Computed values

formula & symmetry & case & measured & functional & remark & result \\
\hline
Zn4Te3Se & P-43m & - & - & PBEsol+D3(BJ) & - & orientationally averaged effective hole mass (harmonic average) 0.197 mₑ; G_VRH 22.44 GPa; Hill Young's modulus EH 59.29 GPa; elastic tensor component C11 74.13 GPa; elastic tensor component C12 45.68 GPa; elastic tensor component C44 30.47 GPa \\
orthorhombic NiPd3Pt2Si3 & Amm2 & - & - & SevenNet-l3i5 (machine-learned potential) & - & G_VRH 37.45 GPa; Hill Young's modulus EH 105.5 GPa; maximum zone-centre phonon frequency ω_max of the modelled cell 388.9 cm^-1; ΔH_mix relative to Pd4Pt2Si3 (Amm2) and Ni4Pt2Si3 (Amm2) -24.88 meV per atom; ν (Hill average) 0.408; polycrystalline longitudinal sound velocity 4.651 km/s \\
trigonal KMgNiO6I & P312 & (11-20) surface plane, film thickness 10.4 Å & - & r²SCAN & - & electron affinity χ 5.51 eV \\
6H-CdI2 & P-3m1 & nanosheet, 2L & - & PBEsol & - & VBM depth below vacuum 6.28 eV \\
orthorhombic CoFe & Cmme & (110) surface plane, film thickness 9.1 Å & - & WC & - & γ_surf 3.16 J m-2 \\
trigonal ordered WS0.5Se0.5Te & P3m1 & neutral S_{Te} defect (site 1 of 2), 24-atom host supercell & - & r2SCAN+rVV10 & - & mean radial shift ⟨Δr⟩ of the defect's first neighbours (negative if inward) -0.059 Å; displacement d_max of the most displaced host atom 0.063 Å \\
beta-Li2SO4 & - & - & formation enthalpy = -343.33 kcal/mol (β) & LDA & doubtful: it includes the strain energy of another functional's geometry & formation enthalpy -2.20 eV per atom \\
Ir & - & (111) surface plane, film thickness 11.2 Å & - & PET-MAD-S 1.6 (machine-learned potential) & - & γ_surf 2.47 J m-2 \\
CdZnTe2 & - & (11-20) film, about 9 Å thick ({110} on the underlying cubic axes) & - & PBE & - & VBM depth below vacuum 5.23 eV \\
monoclinic InGa2Al3P6 & Cm & - & - & MACE-MPA-0+D3(BJ) (machine-learned potential) & - & formation enthalpy -0.44 eV per atom \\
tetragonal ordered PdSi0.25Ge0.75 & I4mm & - & - & PBE & - & volume 15.7 Å³/atom \\
wurtzite AlN & P63mc & (11-20) surface, 4.7 Å film & - & PET-OMAD-S (machine-learned potential) & - & γ_surf 2.43 J m-2 \\
orthorhombic ordered Sn0.5Si0.5O2 & C2221 & (110) surface plane, film thickness 15.4 Å & - & HSE06 & - & calculated band-gap energy 4.41 eV \\
monoclinic TaP2 & C2/m & (100) surface plane, film thickness 15.4 Å & - & LAK & - & E_vac − EF 3.82 eV \\
orthorhombic PdSe2 & Pbca & Bi_{Se} defect, 1 out of 16 & - & rVV10 & - & ΔE_sub -0.14 eV \\
orthorhombic HfTiN & Pmn21 & (100) surface plane, film thickness 6.2 Å & - & PBE & doubtful: it includes the strain energy of another functional's geometry & γ_surf 2.41 J m-2 \\
rhombohedral NaCrSe2 & R-3m & (11-20) surface plane, film thickness 7.4 Å & - & PBEsol0 & - & magnetization M 0.75 μ_B/atom \\
orthorhombic LaAlO3 & Imma & Ge_{Al} defect, 1 out of 8 & - & r²SCAN & - & ΔE_sub 6.68 eV \\
orthorhombic Ru2Rh & Cmcm & (001) surface plane, film thickness 10.7 Å & - & PBE & doubtful: it includes the strain energy of another functional's geometry & γ_surf 2.47 J m-2 \\
triclinic Ga5AlSb6 & P1 & - & - & PBE & - & unit-cell parameter a 4.402 Å; b-axis length 7.633 Å; lattice constant c 11.62 Å \\
hcp K & P63/mmc & - & K (cubic, Im-3m): density = 0.86 g/cm³ (293 K) & PBE & - & mass density 0.899 g/cm³ \\
Ba3NBi & P63/mmc & - & - & r²SCAN & - & maximum zone-centre phonon frequency ω_max of the modelled cell 441.4 cm^-1 \\
monoclinic ordered Sc0.6In0.4N & C2/m & (100) surface plane, film thickness 4.6 Å & - & PBEsol & - & mean NN distance 2.116 Å; slab thickness d between the centres of the outermost atoms 3.498 Å; shortest interatomic distance 2.030 Å \\
vacancy-ordered double perovskite Cs2HfCl6 & - & - & - & SevenNet-l3i5 (machine-learned potential) & - & formation enthalpy -2.08 eV per atom \\
Ga3Al3AsSb5 & P1 & - & - & LDA & - & unit-cell parameter a 4.251 Å; b-axis length 7.362 Å; lattice constant c 11.23 Å \\
orthorhombic TiNbSi4 & Amm2 & (010) surface plane, film thickness 7.1 Å & - & PBE & - & calculated band-gap energy 0.00 eV \\
monoclinic GeSn2S3Se3 & Cm & nanosheet, 1-layer slab & - & LDA & doubtful & electron affinity χ 5.62 eV \\
La2Si3N4O3 & P-421m & (100) surface, 3.9 Å film & - & HSE03 & - & calculated minimum direct energy gap 3.504 eV \\
rhombohedral Al2NP & R3m & (11-20) surface plane, film thickness 3.4 Å & - & HSE06 & - & electron affinity χ 2.87 eV \\
tetragonal YNi2B2C & I4/mmm & (100) surface plane, film thickness 5.3 Å & - & PBEsol & - & γ_surf 2.44 J m-2 \\
orthorhombic FeCoNi2 & Pmmm & - & - & LDA & doubtful: it includes the strain energy of another functional's geometry & formation enthalpy -0.02 eV per atom \\
alpha-GeSe & Pnma & nanosheet, 3L & GeSe (Pnma): band gap = 1.26 eV (nanostructure, 4 layers, diffuse reflectance) & HSE06@PBE & - & calculated band-gap energy 1.40 eV \\